Calculated properties

tetragonal Al3PAs2 [No. 119] | LDA | volume 21.6 Å3/atom
MgAl2O4 spinel, +0.75% uniaxial deformation along [111] | rigid-ion Morse (force field) | volume 9.4 Å3/atom; vs observed: unstrained MgAl2O4 (Fd-3m): volume = 9.42 Å³/atom (diffraction)
Pb2HgSe3 [Immm] | vdW-DF-C09 | volume 27.2 Å3/atom
Mg3Au4Ga [P4/mmm] | MACE-MPA-0 (machine-learned potential) | volume 17.9 Å3/atom
Mg2Ni10As3P [C2], +3% biaxial strain in the (010) plane | r²SCAN | volume 13.2 Å3/atom
rhombohedral TiMoCN [No. 160] | PET-MAD-S 1.6 (machine-learned potential) | volume 10.0 Å3/atom
monoclinic BiTeS [No. 12], ε_biax = -2% in the (001) plane | PET-OMAD-S (machine-learned potential) | volume 28.7 Å3/atom
orthorhombic TiZr2C2 [No. 71], ε_biax = +1% in the (001) plane | HSE12 | volume 14.4 Å3/atom
tetragonal CTe2 [No. 136], at p = 1.5 GPa | PBEsol+D3(BJ) | volume 26.1 Å3/atom
trigonal V3MnAl2C2 [No. 156] | PET-OMat-S (machine-learned potential) | volume 11.8 Å3/atom
tetragonal Ca3NbAu4 [No. 123] | PBEsol | volume 21.2 Å3/atom
trigonal MgZn2O3 [No. 164], ε_biax = +1.6% in the (0001) plane | WC | volume 9.8 Å3/atom
rhombohedral Bi2Te3 [No. 166], +0.8% uniaxial deformation along [0001] | GFN1-xTB (tight binding) | volume 30.2 Å3/atom; vs observed: unstrained Bi2Te3 (R-3m): volume = 33.95 Å³/atom (diffraction)
ScSbRu2O6 [C2/m] | MACE-MPA-0 (machine-learned potential) | volume 11.8 Å3/atom
FeRh4Zn2Sn [P4/mmm] | MACE-MPA-0 (machine-learned potential) | volume 14.5 Å3/atom
CdBeSSe [R3m] | PBEsol | volume 20.7 Å3/atom
rhombohedral GeSb2Se2Te2 [No. 166] | PET-OMAD-S (machine-learned potential) | volume 25.9 Å3/atom
triclinic CF5NS2 [No. 2], ε_biax = +2% in the (100) plane | r²SCAN+D3(BJ) | volume 14.7 Å3/atom; vs observed: unstrained CF5NS2 (P-1): volume = 15.72 Å³/atom (diffraction)
Ca6SnSiO2 [P4/mmm], +1.2% biaxial strain in the (110) plane | PBEsol | volume 21.4 Å3/atom
monoclinic Fe10CoPd [No. 12], +2% uniaxial deformation along [010] | r²SCAN | volume 12.1 Å3/atom
orthorhombic Al3Sb2Se [No. 71] | PBEsol | volume 21.8 Å3/atom
tetragonal Ir2Cu2Al3 [No. 107] | PBEsol | volume 13.0 Å3/atom
orthorhombic Ti4CN3 [No. 65] | GFN1-xTB (tight binding) | volume 9.4 Å3/atom
tetragonal Ni4Cu3 [No. 139], ε_biax = -0.75% in the (001) plane | MACE-MPA-0 (machine-learned potential) | volume 11.3 Å3/atom